{"compound": "Hg3ZrTe2Br6", "space_group": "P-3m1, No. 164", "method": "r2SCAN+rVV10", "average volume per atom [Å³ per atom]": 33.4}
{"compound": "ZrO2", "space_group": "P21/m", "observed": "ZrO2 (P21/c): volume 11.72 Å³/atom (diffraction)", "method": "r2SCAN+rVV10", "average volume per atom [Å³ per atom]": 11.7}
{"compound": "NaGeP", "space_group": "P6_3mc, No. 186", "method": "r2SCAN", "average volume per atom [Å³ per atom]": 21.5}
{"compound": "ordered ZrBr1.5Cl1.5", "space_group": "P-62m, No. 189", "method": "r2SCAN+rVV10", "average volume per atom [Å³ per atom]": 28.9}
{"compound": "beta-SnS", "space_group": "Cmcm, No. 63", "observed": "SnS (Pnma): volume 24.54 Å³/atom (diffraction)", "method": "HSE06+D3", "average volume per atom [Å³ per atom]": 22.6}
{"compound": "Li2TiWO6", "space_group": "R3, No. 146", "method": "HSE06", "average volume per atom [Å³ per atom]": 10.5}
{"compound": "NaDyTi2O6", "space_group": "Pmn2_1, No. 31", "method": "r2SCAN", "average volume per atom [Å³ per atom]": 10.9}
{"compound": "MgCuAl2", "space_group": "Cmcm, No. 63", "observed": "volume 16.55 Å³/atom (diffraction)", "method": "r2SCAN", "average volume per atom [Å³ per atom]": 16.2}
{"compound": "Na4SrP2", "space_group": "R-3m, No. 166", "method": "r2SCAN+rVV10", "average volume per atom [Å³ per atom]": 23.5}
{"compound": "TaW4", "space_group": "I4/m, No. 87", "method": "r2SCAN", "average volume per atom [Å³ per atom]": 16.2}
{"compound": "Ir2ZnGe3", "space_group": "Pn-3m, No. 224", "method": "r2SCAN", "average volume per atom [Å³ per atom]": 16.9}
{"compound": "AsP", "space_group": "Cmc2_1, No. 36", "method": "rev-vdW-DF2", "average volume per atom [Å³ per atom]": 21.2}
{"compound": "KBaSb", "space_group": "F-43m, No. 216", "method": "r2SCAN", "average volume per atom [Å³ per atom]": 46.7}
{"compound": "LiSc2SbO6", "space_group": "R3, No. 146", "method": "r2SCAN", "average volume per atom [Å³ per atom]": 11.3}
{"compound": "GeS", "space_group": "R3m", "observed": "GeS (Pnma): volume 20.54 Å³/atom (diffraction)", "method": "r2SCAN", "average volume per atom [Å³ per atom]": 26.1}
{"compound": "AuCl", "space_group": "P42/ncm", "method": "r2SCAN+rVV10", "average volume per atom [Å³ per atom]": 24.3}